Simulation summary

According to r2SCAN, Pt₂Sc₂O₇ in Fd3̄m has a volume per atom of 10.9 Å3/atom.

According to r2SCAN, ZnSnF4 in P-1 has a volume per atom of 13.6 Å3/atom.

At the r2SCAN level, Pr₃Pd₆Ga₂ in Immm shows a volume per atom of 20.1 Å3/atom.

At the r2SCAN+rVV10 level, Cs₂S in Fm3̄m shows a volume per atom of 43.8 Å3/atom. In the lab, Cs2S (Pnma) shows a volume of 39.93 Å³/atom (diffraction).

According to PBEsol, Na₆CdS₄ in P6₃mc has a volume per atom of 22.5 Å3/atom.

At the r2SCAN+rVV10 level, Na₃YBr₆ in C2/m shows a volume per atom of 29.5 Å3/atom.

At the PBE level, hcp Pb in P6₃/mmc shows a volume per atom of 31.8 Å3/atom. As measured, it has a volume of 29.31 Å³/atom (diffraction).

According to r2SCAN+rVV10, Th₃AsO₅ in C2/m has a volume per atom of 16.0 Å3/atom.

According to r2SCAN, NaLi₂Au₂ in P4/mbm has a volume per atom of 17.5 Å3/atom.

According to r2SCAN, Pa2NiIn4Te2 in I4/mmm has a volume per atom of 25.5 Å3/atom.

At the r2SCAN level, ReRh₂Ir₂ in P3m1 shows a volume per atom of 14.1 Å3/atom.

According to r2SCAN+U, La₂MoO₆ in I4̄2m has a volume per atom of 16.6 Å3/atom. As measured, La2MoO6 (I-42m) has a volume of 14.85 Å³/atom (diffraction).